{"formula": "rhombohedral Bi2Te3", "sg": "R-3m", "xc": "r2SCAN+D3(BJ)", "lattice constant a [Å]": 4.394, "lattice constant c [Å]": 31.34, "density [g/cm³]": 7.612, "mean distance to the nearest neighbour [Å]": 3.100, "mean spacing of the layers [Å]": 10.45, "experiment": "a = 4.383, c = 30.487 Å (hexagonal), density 7.642 g/cm³ (tellurobismuthite, natural mineral, Dahlonega)"}
{"formula": "2H-SiGe", "xc": "SCAN", "theoretical band gap [eV]": 0.7, "experiment": "Si0.5Ge0.5 (alloy, amorphous): optical gap 1.43 eV (film, hydrogenated a-Si,Ge:H, about 50 at.% Ge, magnetron sputtered, Tauc plot)"}
{"formula": "IrCoCdSi", "sg": "P4mm", "xc": "GGA-PBEsol", "remark": "without LO-TO splitting", "top optical phonon [cm⁻¹]": 384}
{"formula": "TaNbN2", "sg": "P321", "xc": "GGA-PBEsol", "remark": "doubtful", "density of states within about 0.4 eV of the Fermi level [states/eV per atom]": 0.131}
{"formula": "Be5Fe2Al4", "sg": "C2/m", "case": "Zn substituting for Be (site 3 of 3), 1 in 15", "xc": "rSCAN", "remark": "doubtful: it includes the strain energy of another functional's geometry", "substitution energy [eV]": 0.8}
{"formula": "Mo", "sg": "Im-3m", "case": "(111) facet, 12.8 Å film", "xc": "GGA-PBE", "density of states within about 0.2 eV of the Fermi level [states/eV per atom]": 0.850}
{"formula": "SiGe5N8", "sg": "Pm", "xc": "GGA-PBEsol", "lattice constant a [Å]": 7.969, "lattice constant b [Å]": 3.054, "lattice constant c [Å]": 7.985}
{"formula": "In6N2As3Sb", "sg": "P3m1", "case": "neutral As vacancy (site 3 of 3), 36-atom cell", "xc": "LDA", "theoretical gap between filled and empty levels [eV]": 0.000}
{"formula": "Cu2GaBi", "sg": "P-6m2", "xc": "GGA-PBEsol", "volume [Å³ per atom]": 18}
{"formula": "TaMn2Al", "sg": "Fm-3m", "case": "(110) surface, 8.4 Å film", "xc": "GGA-PBEsol", "surface energy [J/m²]": 2.7}
{"formula": "2H-SiC", "sg": "P63mc", "case": "neutral Si vacancy, under +1.5% of biaxial strain in the (0001) plane, 36-atom cell, C-rich", "xc": "PBE+D3", "remark": "doubtful: it includes the strain energy of another functional's geometry", "defect formation energy [eV]": 6.9}
{"formula": "MgScSe2I", "sg": "I-4m2", "case": "(100) facet, 4.3 Å film", "xc": "GGA-PBEsol", "ionization potential [eV]": 5.2}
{"formula": "PbS", "sg": "P63mc", "case": "Sb incorporated on the S sublattice, 1 in 18", "xc": "rev-vdW-DF2", "lattice constant a [Å]": 4.114, "lattice constant c [Å]": 7.443, "mean distance from the doped site to its 6 nearest neighbours [Å]": 3.092, "change in volume per atom [%]": 0.188}
{"formula": "WMoS2Se2", "sg": "Cm", "xc": "r2SCAN+D3(BJ)", "mean electron mass [electron masses]": 0.57}
{"formula": "α-SnO", "sg": "P4/nmm", "case": "two-dimensional crystal, 3 layers", "xc": "PBEsol+D3", "ionization potential [eV]": 4.2, "experiment": "SnO (P4/nmm): ionisation energy 4.65 eV (film, p-type, measured in air, photoelectron spectroscopy in air)"}
{"formula": "TaNbRu2", "sg": "P4/mmm", "case": "(110) facet, 4.3 Å film", "xc": "r²SCAN", "work function [eV]": 4.4}
{"formula": "zircon-type ScAsO4", "sg": "I41/amd", "xc": "GGA-PBE", "volume [Å³ per atom]": 12}
{"formula": "Ni3O4 spinel", "xc": "r²SCAN", "remark": "doubtful: it includes the strain energy of another functional's geometry", "energy of formation [eV per atom]": -1.0}
{"formula": "FeRu", "sg": "Fd-3m", "case": "(001) facet, 5.5 Å film", "xc": "r2SCAN+rVV10", "remark": "not the ground state; doubtful", "work function [eV]": 4.7}
{"formula": "cubic AlSb", "case": "(110) facet, 4.4 Å film", "xc": "HSE06@PBE", "ionization potential [eV]": 5.5, "experiment": "ionisation energy 5.22 eV (single crystal, (110) face, 2e+17 carriers per cm³, 300 K, p-type, photoemission threshold)"}
{"formula": "GeBiSbTe4", "sg": "R3m", "case": "two-dimensional crystal, 2 layers", "xc": "rev-vdW-DF2", "mean distance to the nearest neighbour [Å]": 2.999, "height between the outermost atoms [Å]": 25.24, "mean spacing of the layers [Å]": 14.06}
{"formula": "Pt3TeS2Se3", "case": "two-dimensional crystal", "xc": "HSE06", "remark": "doubtful: it includes the strain energy of another functional's geometry", "energy of mixing from PtSSe and PtTeSe as such sheets [meV/atom]": -5.029}
{"formula": "BaSrZr2O6", "sg": "Fm-3m", "xc": "GGA-PBE", "mean electron mass [electron masses]": 0.48}
{"formula": "BaSr2TiSn2O9", "sg": "P-3m1", "xc": "GGA-PBE", "remark": "doubtful: the cell and its end members may not have kept one structure", "energy of mixing from BaSr2Ti3O9 and BaSr2Sn3O9 in the P-3m1 structure [meV/atom]": -2.625}
{"formula": "rock-salt LiCl", "case": "(110) facet, 5.4 Å film", "xc": "GGA-PBEsol", "surface energy [J/m²]": 0.4}
{"formula": "CuTe", "sg": "Fm-3m", "case": "(110) facet, 3.8 Å film", "xc": "GGA-PBEsol", "work function [eV]": 5.0}
{"formula": "ZrTe2", "sg": "P-3m1", "xc": "PBE+D3(BJ)", "energy of formation [eV per atom]": -0.9, "experiment": "formation enthalpy -294.1 kJ/mol (powder, 298.15 K, fluorine combustion calorimetry)"}
{"formula": "Pt2Mo-type VNi2", "case": "(010) facet, 8.8 Å film", "xc": "GGA-PBE", "density of states within about 0.2 eV of the Fermi level [states/eV per atom]": 1.267}
{"formula": "BiSb3Se4Te2", "sg": "Pm", "case": "two-dimensional crystal, 2 layers", "xc": "HSE06", "electron affinity [eV]": 4.6}
{"formula": "rock-salt SnSe", "sg": "Fm-3m", "case": "(001) surface, 12.0 Å film", "xc": "r²SCAN", "ionization potential [eV]": 4.3, "experiment": "SnSe (orthorhombic (GeS-type, Pnma)): ionisation energy 4.92 eV ((100) face, XPS secondary cut-off)"}
{"formula": "MgCdSn2O6", "sg": "R3", "xc": "vdW-DF2", "theoretical widest gap near the Fermi level [eV]": 1.864, "theoretical gap between filled and empty levels [eV]": 1.864}
{"formula": "Lu4S5O", "sg": "C2", "case": "As incorporated on the S sublattice (site 3 of 3), 5% As", "xc": "GGA-PBEsol", "net spin moment of the cell [μB]": 1, "largest spin moment on one atom [μB]": 0.343}